Compound; Space group; System; Functional; Remark; Result; experiment
Al3In2BN6; P3m1; -; r2SCAN; -; direction-averaged hole mass mh (harmonic mean) 0.651 m0; -
YAl3N4; P-43m; at 4 GPa; PET-MAD-S 1.6 (machine-learned potential); -; volume 11.9 A^3/atom; -
SnS; -; sheet, +1.5% biaxial strain in its plane; PBEsol; -; "mean NN distance 2.555 Å; vertical distance between the top and bottom atoms 2.783 Å; d_min(S–first shell) 2.555 Å; maximum distance from S to its first-shell neighbors 3.100 Å"; -
AgNaO; Pnma; under 8 GPa; PBE; -; volume 13.3 A^3/atom; AgNaO (I-4m2) at ambient pressure: volume 17.37 Å³/atom (diffraction)
LuTlPI; R3m; -2.4% biaxial strain in the (0001) plane; PBE+D3(BJ); -; out-of-plane strain ε⊥ for the (0001) orientation 1.741 %; -
Hf3S5Te; -; freestanding sheet, +1.5% equibiaxial in-plane strain; r2SCAN; -; conduction band minimum below the vacuum level 4.88 eV; -
γ-germanium monotelluride; -; -; PET-OMat-S (machine-learned potential); doubtful: it includes the strain energy of another functional's geometry; formation energy from the elements -0.08 eV per atom; GeTe (R3m): formation enthalpy -33.5 kJ/mol
LuScBi2O6; P3m1; -; PBE; -; calculated band gap 1.72 eV; -
Ti3La2Na2O10; I4/mmm; -; r2SCAN+D3(BJ); -; formation energy from the elements -3.33 eV per atom; -
Cd3F2Br2Cl2; Fmmm; uniaxial strain ∥ [001]: -1%; PBE; -; "a 8.627 Å; b-axis lattice constant 10.84 Å; c 11.47 Å; D_calc 3.753 g/cm³; mean NN distance 2.407 Å; d_min(F–first shell) 2.157 Å"; -
ZnSiN2; P3m1; -1% uniaxial strain along [0001]; PBE; -; conduction-band effective mass 0.22 m0; -
AlSb; R-3m; at 4 GPa; PBEsol; -; volume 21.1 A^3/atom; AlSb (F-43m) at ambient pressure: volume 28.86 Å³/atom (diffraction)
Cu3O4; Fd-3m; on the lattice of Co3O4; AM05; -; "near-Fermi-level density of states (DOS, window half-width ≈ 0.4 eV) 0.948 states/eV per atom; maximum local spin moment 0.000 μB"; -
Ge2Si5C5; Cm; under 8 GPa; GFN1-xTB (tight binding); doubtful: it relaxed to a cell whose proportions differ from the given one's by over 8%; volume 13.1 A^3/atom; -
B1 lithium chloride; -; under 6 GPa; revPBE+D3(BJ); -; direction-averaged hole mass mh (harmonic mean) 1.145 m0; -
La3Ir8Ni; P63/mmc; -; PBE; -; formation energy from the elements -0.56 eV per atom; -